Simulation summary

1. orthorhombic Sc4ZrNi2Bi [Fmmm, orthorhombic], Sn at the Bi position (SnBi), substitution level 1/4: r²SCAN D(E) averaged from about 0.4 eV below to about 0.4 eV above EF 0.963 states/eV per atom
2. monoclinic Rh4Ge3Si [Pm, monoclinic], Pb at the Ge position (PbGe) (site 3 of 3), substitution level 1/12: HISS D(E) averaged from about 0.4 eV below to about 0.4 eV above EF 0.312 states/eV per atom
3. Hf2TiSi2 [P4/mbm]: vdW-DF2 D(E) averaged from about 0.4 eV below to about 0.4 eV above EF 0.799 states/eV per atom
4. cubic NiAu7 [Fm-3m, cubic], In at the Au position (InAu) (next to 10 Au and 2 Ni), substitution level 1/28: MS-PBEl D(E) averaged from about 0.4 eV below to about 0.4 eV above EF 0.458 states/eV per atom
5. monoclinic Ir2W2PO9 [Pm, monoclinic], middle pair: GGA-PBEsol D(E) averaged from about 0.4 eV below to about 0.4 eV above EF 0.299 states/eV per atom
6. cubic Ba2ScRuO6 [Fm-3m, cubic]: GGA-PBEsol (remark: not the ground state) D(E) averaged from about 0.4 eV below to about 0.4 eV above EF 0.289 states/eV per atom, spin polarization near EF 36.52 %, maximum spin magnetic moment on a single atom 1.471 μ_B [experiment: ordered moment 2.04 μB (for Ru, 3 K, neutron powder diffraction)]
7. hexagonal WMo2C3 [P-62m, hexagonal]: HSE D(E) averaged from about 0.4 eV below to about 0.4 eV above EF 0.150 states/eV per atom
8. tetragonal ScRuGa5 [P4/mmm, tetragonal], neutral Ga-on-Sc antisite (GaSc), cell size N_atoms = 28: GGA-PBEsol D(E) averaged from about 0.4 eV below to about 0.4 eV above EF 0.416 states/eV per atom
9. monoclinic MgAgF4 [P21/c, monoclinic], neutral F vacancy (VF) (3-fold site), cell size N_atoms = 24: r²SCAN (remark: doubtful: the average over energy may be far from the value at the Fermi level itself, and can even change the other way) D(E) averaged from about 0.4 eV below to about 0.4 eV above EF 0.339 states/eV per atom
10. A15 Mo3Pt, W at the Mo position (WMo), substitution level 1/24: HSE D(E) averaged from about 0.4 eV below to about 0.4 eV above EF 0.815 states/eV per atom
11. rhombohedral Ca2Rh3Pt [R-3m, rhombohedral], Ni at the Rh position (NiRh), substitution level 1/12: GGA-PBEsol D(E) averaged from about 0.4 eV below to about 0.4 eV above EF 0.820 states/eV per atom
12. orthorhombic La2Cu2O5 [Pbam, orthorhombic], W at the La position (WLa), substitution level 1/8: TM D(E) averaged from about 0.4 eV below to about 0.4 eV above EF 0.201 states/eV per atom
13. Ta2AlC MAX phase [P63/mmc, hexagonal]: HSE D(E) averaged from about 0.4 eV below to about 0.4 eV above EF 0.255 states/eV per atom
14. tetragonal LaRu2Ga2 [I4/mmm, tetragonal], Pt at the Ru position (PtRu), substitution level 1/10: GGA-PBEsol D(E) averaged from about 0.4 eV below to about 0.4 eV above EF 0.686 states/eV per atom
15. α-Hf: GGA-PBEsol D(E) averaged from about 0.4 eV below to about 0.4 eV above EF 0.973 states/eV per atom
16. tetragonal Y2Ni4Ge3Si [P-4m2, tetragonal]: r2SCAN-L D(E) averaged from about 0.4 eV below to about 0.4 eV above EF 0.542 states/eV per atom
17. orthorhombic Au4Sn3Sb [Pmm2, orthorhombic]: r2SCAN+D3(BJ)-ATM D(E) averaged from about 0.4 eV below to about 0.4 eV above EF 0.416 states/eV per atom
18. NbRu3Si2 [P4/mmm], neutral Ru vacancy (14-fold site), 24-atom cell: LDA D(E) averaged from about 0.4 eV below to about 0.4 eV above EF 0.540 states/eV per atom
19. tetragonal ZrS [P4/nmm, tetragonal], Ag at the Zr position (AgZr), substitution level 1/16: GGA-PBEsol D(E) averaged from about 0.4 eV below to about 0.4 eV above EF 0.539 states/eV per atom
20. RuCoNi2Si8 [Fmmm], Zn substituting for Ni, 1 in 4: HSE D(E) averaged from about 0.4 eV below to about 0.4 eV above EF 0.187 states/eV per atom
21. trigonal NbW3S7Se [P3m1, trigonal], P at the S position (PS) (site 6 of 7), substitution level 1/21: rev-vdW-DF2 D(E) averaged from about 0.4 eV below to about 0.4 eV above EF 0.311 states/eV per atom
22. orthorhombic Sc3Cu2Ga9 [Immm, orthorhombic]: r²SCAN D(E) averaged from about 0.4 eV below to about 0.4 eV above EF 0.322 states/eV per atom
23. cubic GaPt3Ag12 [Im-3m, cubic]: r²SCAN D(E) averaged from about 0.4 eV below to about 0.4 eV above EF 0.259 states/eV per atom, enthalpy of mixing ΔH_mix from the Pm-3m end members PtAg3 and GaAg3 -14.78 meV/atom
24. monoclinic Ru4IrRh3Co6 [Pm, monoclinic]: GGA-PBEsol D(E) averaged from about 0.4 eV below to about 0.4 eV above EF 1.232 states/eV per atom, spin polarization near EF -22.48 %, maximum spin magnetic moment on a single atom 1.807 μ_B, enthalpy of mixing ΔH_mix from the R3m end members Ru2Rh2Co3 and Ru2Ir2Co3 -2.294 meV/atom
25. In2SnGeTe4 [P2/m]: r2SCAN+SOC D(E) averaged from about 0.4 eV below to about 0.4 eV above EF 0.387 states/eV per atom
26. C14 YbOs2, Sr at the Yb position (SrYb), substitution level 1/12: optB86b-vdW D(E) averaged from about 0.4 eV below to about 0.4 eV above EF 0.987 states/eV per atom
27. tetragonal Y2Rh5P2 [P4/mmm, tetragonal], neutral interstitial H atom (H_i), cell size N_atoms = 36: r²SCAN D(E) averaged from about 0.4 eV below to about 0.4 eV above EF 0.411 states/eV per atom
28. tetragonal Fe2RhPd9 [P4/mmm, tetragonal], neutral Pd vacancy (VPd) (site 1 of 4), cell size N_atoms = 48: r²SCAN D(E) averaged from about 0.4 eV below to about 0.4 eV above EF 0.854 states/eV per atom, spin polarization near EF -50.69 %, net magnetic moment of the simulation cell (spin only) 45.22 μ_B, maximum spin magnetic moment on a single atom 3.602 μ_B
29. orthorhombic La2Ru5Si4 [Fmmm, orthorhombic]: r²SCAN D(E) averaged from about 0.4 eV below to about 0.4 eV above EF 0.307 states/eV per atom
30. Mg5Ag2Zn [Pbam], neutral Mg vacancy (next to 4 Ag, 8 Mg and 2 Zn), 32-atom cell: r²SCAN D(E) averaged from about 0.4 eV below to about 0.4 eV above EF 0.287 states/eV per atom
31. gersdorffite (NiAsS) [P213, cubic]: BEEF-vdW D(E) averaged from about 0.4 eV below to about 0.4 eV above EF 0.520 states/eV per atom
32. triclinic CuAl7 [P1, triclinic], neutral Al vacancy (VAl) (next to 8 Al and 4 Cu), cell size N_atoms = 32: r2SCAN+D4 D(E) averaged from about 0.4 eV below to about 0.4 eV above EF 0.327 states/eV per atom